| crystal | symmetry | case | theory | remark | result | observed |
|---|---|---|---|---|---|---|
| Ba$_3$Tl$_2$O$_6$ | I4/mmm | - | LDA | doubtful: it includes the strain energy of another functional's geometry | formation energy -2.10 eV/atom | - |
| LiHfPtTl | F$\bar{4}$3m | - | r2SCAN | - | harmonic average of the effective mass of holes over crystal directions 0.459 mₑ | - |
| TaPtTl | F-43m | - | PBEsol | - | arithmetic mean of the Voigt and Reuss shear moduli 57.66 GPa; VRH Young's modulus 155.6 GPa; elastic stiffness constant C$_{11}$ 235.5 GPa; elastic stiffness constant C$_{12}$ 139.6 GPa; elastic stiffness constant C$_{44}$ 65.24 GPa | - |
| K$_2$NiF$_2$Br$_2$ | C2/m | - | r2SCAN | doubtful | conduction-band effective mass 2.66 mₑ | - |
| YCoGa$_5$ | P4/mmm | - | LDA | - | formation energy -0.55 eV/atom | - |
| Al$_2$SiTe | I$\bar{4}$2d | - | DD-r²SCANH | - | computed minimum vertical band gap 1.720 eV | - |
| Sc$_4$PSb$_3$ | Cmmm | - | PBEsol | - | θ$_D$ from elastic constants 330.2 K | - |
| Sc$_2$TeSe | P$\bar{6}$m2 | uniaxially strained by +4.5% along [0001] | SG4 | - | electronic DOS in a window of about ±0.2 eV centered on the Fermi energy 0.875 states/eV per atom; Fermi-surface average of v$_F$ 3.022 10⁵ m/s; E(ε) − E(0) 9.459 meV atom⁻¹; σ (uniaxial, tension positive) 2.829 GPa | - |
| TiNbO$_4$ | I$\bar{4}$m2 | uniaxially strained by +1% along [001] | HSE06 | - | computed VBM–CBM gap 0.00 eV | - |
| Al4P2AsSb | Amm2 | +1.5% biaxial strain in the (001) plane, other dimensions held | HSE12 | - | computed VBM–CBM gap 1.44 eV | - |
| Ta$_2$CdCl$_6$ | C2/m | at the lattice parameters of V$_2$CdCl$_6$ | r²SCAN+D3(BJ) | - | lowest q = 0 optical phonon frequency ν$_{opt}$ (minus sign if imaginary) 45.98 1/cm | - |
| CdBe5S5Se | P3m1 | - | optB86b-vdW | - | volume 16.5 A^3/atom | - |
| BaCa4Mg | P4/mmm | - | mBEEF | - | electronic DOS in a window of about ±0.4 eV centered on the Fermi energy 1.034 states/eV per atom | - |
| Hg$_3$Te$_2$Cl$_2$ | I2$_1$3 | - | r²SCAN+D3(BJ) | - | formation energy -0.55 eV/atom | - |
| GaAl3As3Sb | R3m | - | r2SCAN | - | lowest q = 0 optical phonon frequency ν$_{opt}$ (minus sign if imaginary) 82.42 1/cm; Tr(κ$_L$)/3 at room temperature 38.44 W/(m·K); lattice thermal conductivity κ$_⊥$ (normal to c) at room temperature 36.96 W/(m·K); c-axis κ$_{lat}$ at room temperature 41.39 W/(m·K); isotopically pure lattice thermal conductivity κ$_{pure}$ at room temperature, averaged over x, y and z 39.12 W/(m·K) | - |
| KScZr$_2$O$_6$ | Imm2 | - | SevenNet-0 (machine-learned potential) | - | volume 13.4 A^3/atom | - |
| Rb$_3$YCl$_6$ | R$\bar{3}$ | at the lattice parameters of Rb$_3$YBr$_6$ | r2SCAN | - | mean nearest-neighbour distance 2.913 Å; average first-shell bond length around the Cl site 2.681 Å | - |
| Sr$_2$CuZnO$_4$ | P4/mmm | at the lattice parameters of Ba$_2$CuZnO$_4$ | vdW-DF-cx | - | electronic DOS in a window of about ±0.2 eV centered on the Fermi energy 0.091 states/eV per atom | - |
| Au$_6$MgAl | Fm$\bar{3}$m | - | WC | - | computed VBM–CBM gap 0.00 eV | - |
| chalcopyrite CuGaS$_2$ | - | - | evGW0@PBEsol | - | computed VBM–CBM gap 1.88 eV | band gap = 2.4 eV (chalcopyrite) |
| InGa$_2$P$_3$ | I$\bar{4}$m2 | under an applied pressure of 2 GPa | r2SCAN | - | volume 21.5 A^3/atom | - |
| Cd$_5$SeTe$_4$ | R3m | biaxially strained by -3% in the (0001) plane | Stillinger-Weber (force field) | - | lowest q = 0 optical phonon frequency ν$_{opt}$ (minus sign if imaginary) 30.80 1/cm | - |
| NaAgH3 | I4/mmm | - | PBEsol | - | density 4.319 g/cm3; mean nearest-neighbour distance 2.008 Å; lattice constant a 5.260 Å; c-axis lattice parameter 7.440 Å; mean Na-site bond distance (CN = 12) 2.630 Å | - |
| BaSrCd$_4$In$_2$Ga$_2$ | Amm2 | - | HISS | - | volume 26.3 A^3/atom | - |